compound  symmetry  system  functional  calculated direct gap Eg,dir [eV]  experimental value
K2PbSSe  P21/m  (010) surface, 10.8 Å film  PBEsol  1.600  -
GeO2 (germanium dioxide)  Pnma  (100)-oriented surface, 7.2 Å thick  HSE12  4.840  bulk GeO2 (rutile, P42/mnm): band gap = 4.68 eV (10 K, optical absorption)
Sr2PbO4-type cadmium stannate  -  (110)-oriented surface, 9.7 Å thick  vdW-DF3-opt2  0.200  -
Ag2SSnTe2  Cmc21  -  HSE06  0.733  -
FrHgLiSe2  I-4m2  (100)-oriented surface, 4.4 Å thick  HSE03  2.319  -
Au2Se4SiSr  I222  (100)-oriented surface, 16.4 Å thick  HSE06  2.032  -
BaClO2Sb  Cmcm  (100)-oriented surface, 8.7 Å thick  HSE06  2.704  -
Br3CsPd  C2/c  (110)-oriented surface, 12.7 Å thick  PBEsol  1.071  -
GeO4Ti  I-4m2  -  HSE06  4.192  -
Sc2Te3  C2/m  (010) surface, 12.2 Å film  LDA  0.592  -
BeHg2Te3  Cmc21  (100) surface, 13.1 Å film  HSE06  1.800  -
OSiSr3  Pnma  -  HSE12s  0.694  optical gap = 0.84 eV (from a Tauc plot for a direct gap, at room temperature, by diffuse reflectance, on a pressed powder)
LaOPZn  P4/nmm  (100)-oriented surface, 8.0 Å thick  r2SCAN+rVV10  1.602  bulk LaOPZn (P4/nmm): band gap = 1.5 eV (approximate)
F6Pb2Sr  Immm  (001)-oriented surface, 18.6 Å thick  r2SCAN+rVV10+SOC  4.579  -
CdHg2S3  Imm2  (100) surface, 4.1 Å film  WC  1.804  -
HfZrSSe3  Cm  sheet, 2 layers  HSE06@PBE  1.430  -